| compound | symmetry | system | experiment | method | result |
|---|---|---|---|---|---|
| ZrHfSe₂Te₂ | - | free-standing 2D crystal, constrained to the ZrTiSe₂Te₂ lattice | - | DFT-HSE06 | computed bandgap energy 0.00 eV |
| trigonal Li₆CdIn₅ | P3m1, no. 156 | -0.8% (0001) biaxial strain | - | MACE-MPA-0 (machine-learned potential) | ΔE vs. the undeformed cell 0.704 meV/atom; mean in-plane normal stress in the tension-positive convention -0.725 GPa |
| tetragonal W₃MoO₁₂ | I4mm, no. 107 | +1% (001) biaxial strain | - | DFT-PBEsol | mean in-plane normal stress in the tension-positive convention 4.548 GPa |
| HfSnS₄ | - | free-standing 2D crystal, constrained to the HfSnSe₄ lattice | - | DFT-HSE06 | VBM depth below vacuum 7.38 eV |
| tetragonal SrNi₂As₂ | I4/mmm, no. 139 | +1.2% (001) biaxial strain | - | DFT-PBE | atomic volume 18.3 Å^3/atom |
| antifluorite lithium telluride | Fm3̄m, no. 225 | [001] axis strained uniaxially by -4.5% | unstrained Li2Te (Fm-3m): volume 22.93 Å³/atom (diffraction) | DFT-PBEsol | atomic volume 21.9 Å^3/atom |
| hexagonal WMoCo₃Ru₃ | P6̄m2, no. 187 | P = 5 GPa | - | DFT-PBE | a-axis length 5.315 Å; unit cell dimension c 4.195 Å; mass density 12.29 g/cm³; ⟨dNN⟩ 2.585 Å; distance from molybdenum to the closest atom in its first coordination shell 2.587 Å; largest Mo–ligand distance in the first coordination shell 2.658 Å |
| 4H-GeC | P63mc | +2% biaxial strain in the (0001) plane | - | DFT (LDA) | atomic volume 11.8 Å^3/atom |
| orthorhombic TiNbO₄ | Pca2₁, no. 29 | -2.4% (100) biaxial strain | - | DFT-PBEsol | net magnetization 0.11 Bohr magnetons per atom |
| monoclinic sodium carbonate | - | - | - | PW91 | CBM effective mass 0.62 m_0 |
| monoclinic Sc₄SeTe₅ | Cm, no. 8 | P = 4 GPa | - | r2SCAN+D3(BJ) | a-axis length 14.34 Å; unit-cell edge length b 3.790 Å; unit cell dimension c 9.512 Å; mass density 5.796 g/cm³; ⟨dNN⟩ 2.757 Å |
| hexagonal AlB₂P₃ | P6̄m2, no. 187 | - | - | r2SCAN+D3(BJ) | density of electronic states g(E) within roughly 0.4 eV on either side of the Fermi level 0.227 states/eV per atom |